Zn2MgSSe2 (Cm, No. 8) | evGW0@r2SCAN | computed widest gap near the Fermi level 3.411 eV | computed gap between filled and empty levels 3.411 eV
Ga3AuSc4 (P4/mmm, No. 123), neutral gold-on-gallium antisite defect (site 1 of 2), 32-atom cell, from the pure elements | r2SCAN (remark: doubtful) | defect formation energy -0.53 eV
Si4GeSn3 (Cmm2, No. 35), neutral silicon vacancy (next to 1 Ge, 2 Si and 1 Sn), 32-atom cell | PBEsol | density of states within about 0.4 eV of the Fermi level 0.237 states/eV per atom
CdZn3O4 (I-42m), (100) surface, 4.7 Å film | HSEsol | computed band gap 1.10 eV [expt.: CdZn3O4 (alloy, P63mc): band gap 2.46 eV (film, near-band-edge luminescence)]
ZnCd3S4 (Pm, No. 6), neutral cadmium vacancy (site 2 of 6), 32-atom cell | CAM-B3LYP | largest spin moment on one atom 0.395 μB
Ag3SiTe4 (I-42m), Ga substituting for Si, 1 in 5 | r2SCAN+SOC (remark: doubtful: it includes the strain energy of another functional's geometry) | substitution energy -0.47 eV
Co4Ni (Immm), (010) surface, 3.5 Å film | PBEsol+SOC | density of states within about 0.2 eV of the Fermi level 1.343 states/eV per atom | largest spin moment on one atom 1.772 μB | largest orbital moment on one atom, in size 0.108 μB
B4P3N (Imm2, No. 44) | GFN1-xTB (tight binding) | volume 14.1 Å³ per atom
Fe2Mn (001) surface (Fmmm, No. 69), 17.9 Å film | LDA (remark: doubtful: it includes the strain energy of another functional's geometry) | surface energy 3.38 J/m²
TiZrAs2 (P6_3mc, No. 186), molybdenum-on-titanium substitution, 1 in 8 | PBEsol | density of states within about 0.4 eV of the Fermi level 0.446 states/eV per atom
Ni3Mg2As (R-3m, No. 166) | r2SCAN | density of states within about 0.4 eV of the Fermi level 0.473 states/eV per atom
Bi2Ni4Zr3Sb2 (I-42m, No. 121) | r2SCAN | mean electron mass 0.52 electron masses